formula & symmetry & system & method & mean atomic volume [A^3/atom] & experiment \\
\hline
Ge$_5$S$_2$SeTe$_2$ & I4mm, no. 107 & - & MACE-MPA-0 (machine-learned potential) & 24 & - \\
TiAs & Fm$\bar{3}$m, no. 225 & -4.5% biaxial strain in the (001) plane & WC & 15 & - \\
Ga$_2$Al$_4$NAs$_5$ & P3m1, no. 156 & - & GFN1-xTB (tight binding) & 21 & - \\
InGa$_2$Sb$_3$ & Cmc2$_1$, no. 36 & - & PBEsol & 30 & - \\
RuCoNiSi$_6$ & Imm2, no. 44 & - & PET-OMat-S (machine-learned potential) & 14 & - \\
Cu$_2$MnSn & Cmcm, no. 63 & - & PET-OMat-S (machine-learned potential) & 15 & Cu2MnSn (Fm-3m): volume 14.72 Å³/atom (diffraction) \\
CdMnTi$_2$O$_6$ & R3, no. 146 & +1.5% biaxial strain in the (0001) plane & PBE & 12 & - \\
quartz (SiO$_2$) & P3$_2$21, no. 154 & +2% uniaxial strain along [1-100] & rigid-ion Morse (force field) & 13 & unstrained SiO2 (P3221): volume 13.03 Å³/atom (diffraction) \\
half-Heusler HoPtBi & - & - & SevenNet-l3i5 (machine-learned potential) & 25 & - \\
InAl$_5$N$_6$ & P3m1, no. 156 & at 15 GPa & CHGNet 0.3.0+D3(BJ) (machine-learned potential) & 10 & - \\
TaSiC$_2$ & P6$_3$mc, no. 186 & +1.5% biaxial strain in the (0001) plane & PBEsol & 12 & - \\
Ga$_5$AlN$_6$ & P3m1, no. 156 & - & PET-OMAD-S (machine-learned potential) & 11 & - \\
ZrSiO4 & P63mc & +1% biaxial strain in the (0001) plane & PBEsol & 23 & unstrained ZrSiO4 (I41/amd): volume 10.90 Å³/atom (diffraction) \\
Mg$_5$S$_4$Se & R3m, no. 160 & - & r2SCAN+D4 & 23 & - \\
RbAgAu6S4 & Cm & -1% uniaxial strain along [010] & PBE & 28 & - \\
ScCo$_2$ & Fd$\bar{3}$m, no. 227 & - & SevenNet-l3i5 (machine-learned potential) & 14 & volume 13.63 Å³/atom (diffraction) \\